Simulation summary

With rSCAN, we obtain for the (11-20) surface of Al2PAs (space group R3m) (9.9 Å film) an EA of 4.62 eV.
Calculations on a 2D sheet of Fe1 Nb4 Se8 (space group C2/m) (1-layer) with DFT (PBE) yield an E_vac − EF of 5.48 eV.
With SevenNet-0 (machine-learned potential), we obtain for AgAuCu3Al5 (space group Cm) an atomic volume of 15.5 Å³ per atom.
Calculations on Si (space group R-3m) ((111) biaxial strain, ε∥ = -2.4%) with MS2 yield a calculated maximum bandgap in the neighbourhood of the Fermi energy of 0.801 eV and a calculated HOMO-LUMO energy gap ΔEHL of 0.801 eV. In experiments on unstrained Si (diamond structure, Fd-3m), the band gap is 1.12 eV.
Calculations on a platinum atom occupying a cobalt lattice site in P2-NaCoO2 (space group P6_3/mmc) (1 in every 8 substituted) with PW91 (remark: doubtful: it includes the strain energy of another functional's geometry) yield a ΔE_sub of 2.86 eV.
With DFT (r2SCAN), we obtain for Mg6Sb3As (space group Cm) (remark: doubtful: the cell and its end members may not have kept one structure) an energy relative to the composition-weighted average of Mg3Sb2 and Mg3As2 in their P-3m1 forms of 16.83 meV atom⁻¹.
With hybrid DFT (HSE06), we obtain for Cd1 Ge1 O4 Zn1 (space group Pmma) a calculated bandgap of 2.21 eV.
Calculations on the neutral fluorine interstitial in ordered Sc0.8In0.2N (space group R-3m) (30-atom host supercell) with DFT (PBEsol) yield a greatest distance moved by any host atom of 0.323 Å.
Calculations on ordered K2Se1.5S1.5 (space group P1) with DFT (PBEsol) (remark: doubtful) yield a static relative permittivity of 8.7.
Calculations on an antimony atom occupying a sulfur lattice site (site 2 of 2) in ordered InSe0.5S0.5 (space group Pm) (1 in every 8 substituted) with r2SCAN+rVV10 yield a calculated maximum bandgap in the neighbourhood of the Fermi energy of 0.532 eV and a calculated HOMO-LUMO energy gap ΔEHL of 0.000 eV.
Calculations on a neutral Ge vacancy (4-fold site) in Ge5SiN8 (space group F-43m) (28-atom cell) with DFT (PBEsol) yield an average outward displacement of the defect's nearest neighbors of 0.207 Å and a greatest distance moved by any host atom of 0.215 Å.
With r2SCAN+D3(BJ), we obtain for a sheet of WSeS (space group C2/m) (2 layers) a cleaving energy of 0.46 J/m^2.
Calculations on the (001) surface of Bi1 O4 P1 (space group Cmcm) (t_film = 3.6 Å) with DFT (PBEsol) yield an ionization potential (IP) of 7.10 eV.
With MACE-MPA-0+D3(BJ) (machine-learned potential), we obtain for ordered In0.5Ga0.5Te (space group P-6m2) a C44 of 7.48 GPa and a Poisson's ratio νH in the Hill approximation of 0.272.
Calculations on anatase TiO2 (space group I4_1/amd) with DFT-LDA yield a C44 of 35.10 GPa, a Poisson's ratio νH in the Hill approximation of 0.380, a longitudinal wave velocity of the polycrystalline aggregate of 8.055 km/s, a polycrystalline transverse sound velocity of 3.543 km/s and a θD from elastic constants of 534.8 K. In experiments on TiO2 (P42/mnm), the transverse speed of sound is 5.14 km/s (Voigt-Reuss-Hill average of measured elastic constants). In experiments on TiO2 (phase not stated), the longitudinal speed of sound is 9.26 km/s (298 K). In experiments on TiO2 (rutile, P42/mnm), the Poisson's ratio is 0.28 and the Debye temperature is 758 K (single crystal, calorimetric, low-temperature limit, helium range).
With PW91, we obtain for the neutral tellurium vacancy in ordered SnSe0.5Te0.5 (space group R-3m) (28-atom host supercell) a highest spin moment of any atom of 0.002 Bohr magnetons.